{"compound": "WVTi3C5", "space_group": "R3m", "method": "N12", "average DOS within approximately ±0.4 eV of the Fermi level [states/eV per atom]": 0.387}
{"compound": "Al10NiMo", "space_group": "R-3", "method": "PBEsol", "average DOS within approximately ±0.4 eV of the Fermi level [states/eV per atom]": 0.496}
{"compound": "AlPt3", "space_group": "I4/mcm", "system": "niobium substituting for aluminum, Nb doping level: 25%", "method": "r²SCAN+SOC", "average DOS within approximately ±0.4 eV of the Fermi level [states/eV per atom]": 0.449}
{"compound": "SrCa3Ag4", "space_group": "Pmm2", "system": "Pb substituting for Ag (next to 2 Ag, 6 Ca and 1 Sr), 1 in 16", "method": "BEEF-vdW", "average DOS within approximately ±0.4 eV of the Fermi level [states/eV per atom]": 0.570}
{"compound": "Al3GaN2As2", "space_group": "Pm", "system": "tin substituting for aluminum (site 1 of 3), site fraction 1/12", "method": "HSE06", "average DOS within approximately ±0.4 eV of the Fermi level [states/eV per atom]": 0.079}
{"compound": "ZnZr3N", "space_group": "Cmcm", "system": "neutral zirconium-site vacancy (14-fold site), 30 atoms per supercell", "method": "r²SCAN", "average DOS within approximately ±0.4 eV of the Fermi level [states/eV per atom]": 0.656}
{"compound": "SnZnPdIr", "space_group": "I-4m2", "method": "PBEsol", "average DOS within approximately ±0.4 eV of the Fermi level [states/eV per atom]": 0.355}
{"compound": "TiYO3", "space_group": "R3c", "lab value": "TiYO3 (Pnma): ordered moment = 0.753 μB (for Ti, the component along the 7.6 Å axis, at 2 K, by neutron diffraction, on a powder)", "method": "PBEsol", "average DOS within approximately ±0.4 eV of the Fermi level [states/eV per atom]": 0.414, "spin polarisation near the Fermi level [%]": 62.03, "shear modulus (VRH average) [GPa]": 68.85, "Young's modulus (Voigt–Reuss–Hill average) [GPa]": 181.4, "maximum zone-centre phonon frequency ω_max of the modelled cell [cm⁻¹]": 543.7, "maximum spin magnetic moment on a single atom [Bohr magnetons]": 0.656}
{"compound": "TiHf5N6", "space_group": "P-6m2", "system": "neutral titanium-site vacancy, 48 atoms per supercell", "method": "PBEsol", "average DOS within approximately ±0.4 eV of the Fermi level [states/eV per atom]": 0.261}
{"compound": "Ti5Si3", "space_group": "P63/mcm", "system": "Ir substituting for Si, 1 in 12", "method": "PBEsol", "average DOS within approximately ±0.4 eV of the Fermi level [states/eV per atom]": 0.788}
{"compound": "L12 Pt3Cr", "space_group": "Pm-3m", "system": "tin substituting for platinum, site fraction 1/24", "method": "PBEsol", "average DOS within approximately ±0.4 eV of the Fermi level [states/eV per atom]": 0.969, "spin polarisation near the Fermi level [%]": 67.03, "maximum spin magnetic moment on a single atom [Bohr magnetons]": 2.837}
{"compound": "Fe3Si", "space_group": "P4/mmm", "system": "neutral iron on the silicon site, 32 atoms per supercell", "method": "PBEsol", "average DOS within approximately ±0.4 eV of the Fermi level [states/eV per atom]": 0.888, "spin polarisation near the Fermi level [%]": 17.49, "total spin magnetic moment of the cell [Bohr magnetons]": 35.96, "maximum spin magnetic moment on a single atom [Bohr magnetons]": 2.499}
{"compound": "SnPd7", "space_group": "Fm-3m", "system": "indium substituting for tin, site fraction 1/4", "method": "BEEF-vdW", "average DOS within approximately ±0.4 eV of the Fermi level [states/eV per atom]": 1.213}
{"compound": "Sc8BiSb5", "space_group": "I-4", "system": "Sn substituting for Sb (site 1 of 2), 1 in 10", "method": "MS2", "average DOS within approximately ±0.4 eV of the Fermi level [states/eV per atom]": 0.928}
{"compound": "IrZr3Hf3Sb2", "space_group": "P31m", "system": "molybdenum substituting for zirconium, site fraction 1/9", "method": "PBEsol", "average DOS within approximately ±0.4 eV of the Fermi level [states/eV per atom]": 0.702}
{"compound": "W3V2Nb2", "space_group": "Cm", "method": "PBEsol", "average DOS within approximately ±0.4 eV of the Fermi level [states/eV per atom]": 0.908, "formation energy referenced to the R-3m phases of V4W3 and Nb4W3 [meV atom⁻¹]": 36.67}